Calculated properties

Crystal	Space group	measured	Theory	Volume [Å³/atom]
MnAu2	No. 139	-	PBEsol	16.0
ordered YRe2Si0.5Ge0.5C	No. 38	-	PET-OMat-S (machine-learned potential)	16.0
MnFeTa2O8	No. 8	-	PET-OMat-S (machine-learned potential)	13.2
Co3Fe2Ni	No. 25	-	SevenNet-l3i5 (machine-learned potential)	10.9
Pb6S5Te	No. 10	-	PET-MAD-S 1.6 (machine-learned potential)	28.1
Al4PAs2Sb	Pmm2	-	GFN1-xTB (tight binding)	22.3
ordered Zn0.5Cd0.5TiO3	No. 146	-	PBE	11.5
InSb2S4Cl	C2/m	volume 24.32 Å³/atom (293 K, diffraction)	PBE+D3(BJ)	23.7